Computed values

Calculations on the (001) surface of YInS3 (space group P21/m) with DFT (r2SCAN) yield an E_vac − E_VBM of 6.90 eV.
With PET-MAD, by classical dynamics at 300 K, we obtain for TiNiAs (space group Pnma) (temperature: 1600) a linear expansion coefficient α at room temperature from uMLIP molecular dynamics of 13.1 ppm/K.
Calculations on the (100) face of Ti3Ni4As4 (space group Immm) with DFT (r2SCAN) yield a surface energy of 1.17 J m⁻².
With hybrid DFT (HSE06), we obtain for Cu2CdSiSeS3 (space group Cm) a calculated VBM–CBM gap of 2.09 eV.
With r2SCAN+rVV10, we obtain for Ag2ZnSnSe2S2 (space group C2) a cell volume per atom of 24.2 A^3/atom.
With DFT (r2SCAN), we obtain for Th2Al2C3 (space group Pnnm) a compression modulus of 149 GPa.
Calculations on ZnBe3O4 (space group I-42m) with hybrid DFT (HSE06) yield a calculated direct gap Eg^dir of 6.37 eV.
Calculations on ZnVO3 (space group C2/c) with spin-polarised G₀W₀@HSE06 yield an onset of empty d states above EC in HSE06-based G0W0 of 0.00 eV.
With derived from r2SCAN and from diffusion Monte Carlo on cohesion (with LDA's fixed nodes), we obtain for X2-yttrium monosilicate (space group C2/c) a DMC atomization energy per unit volume of 0.534 eV/Å³.
Calculations on Zn2HfO4 (space group C2/m) with hybrid DFT (HSE06) yield a calculated direct gap Eg^dir of 4.59 eV.
As measured, SbSBr (Pnma) has a volume of 26.01 Å³/atom (diffraction). With r2SCAN+rVV10, we obtain for antimony sulfobromide (space group Pnma) a cell volume per atom of 26.8 A^3/atom.
Calculations on RbBiS2 (space group R-3m) with r2SCAN+rVV10 yield a crystal density of 5.25 g/cm³, an energy above the convex hull of competing phases of -54 meV per atom and a cohesive energy per atom of 3.32 eV per atom.
With DFT (r2SCAN), we obtain for Ho2Th (space group R-3m) a crystal density of 9.96 g/cm³, an energy above the convex hull of competing phases of -6 meV per atom and a DOS(EF) of 1.059 per eV per atom.
In experiments on SrCoO3 (Pm-3m), the volume is 11.23 Å³/atom (diffraction). Calculations on cubic perovskite strontium cobaltite (space group Pm-3m) with DFT (r2SCAN) yield a cell volume per atom of 11.0 A^3/atom.
Calculations on RaMn2Sb2 (space group I4/mmm) with the RPA on the volume (on r2SCAN's orbitals) yield a volume in the random-phase approximation of 28.92 A^3/atom.
With DFT (r2SCAN), we obtain for Ta6Fe7 mu phase a maximum local moment m_max of 2.60 μ_B, a magnetic polarization J of 0.00 T, an abs(P(EF)) of 0.00 % and an energy by which FM order is favored over the best competing order of -16 meV per magnetic atom.
Calculations on MgZnSe2 (space group P-4m2) with G₀W₀@r2SCAN (with r2SCAN's spin-orbit coupling added) yield a calculated direct bandgap Eg,dir (G0W0 with SOC) of 3.46 eV and a calculated offset of the smallest direct gap above the band gap in G0W0 with SOC of 0.00 eV.
In experiments on U2N3 (P-3m1), the density is 12.24 g/cm³ (β, hexagonal, theoretical (full) density). With DFT (r2SCAN), we obtain for beta-uranium sesquinitride a crystal density of 12.54 g/cm³, a cohesive energy per atom of 6.70 eV per atom and a DOS(EF) of 0.35 per eV per atom.
Calculations on lutetium(III) oxide (space group Ia-3) with derived from DFT (r2SCAN) yield a r²SCAN bandgap before the G₀W₀ correction of 4.10 eV.
As measured, GdNi3 (R-3m) has a saturation moment per atom of 1.64 μB (probably not fully saturated). With DFT (r2SCAN), we obtain for GdNi3 (space group R-3m) a maximum local moment m_max of 7.14 μ_B, a magnetic polarization J of 1.34 T and an abs(P(EF)) of 37 %.
Calculations on Be2SnGeAs4 (space group I-4) with HSE06, with r2SCAN's spin-orbit correction yield a calculated cell absorber Eg of 1.19 eV.
Calculations on Sr3Ga3NbSi2O14 (space group P321) with DFT (r2SCAN) yield a calculated VBM–CBM gap of 4.23 eV.
Calculations on Zr2Rh5Ga (space group Pbam) with DFT (r2SCAN) yield a cell volume per atom of 15.2 A^3/atom.
Calculations on Y4SiS3 (space group I4/mmm) with DFT (r2SCAN) yield a heat of formation of -2.00 eV per atom.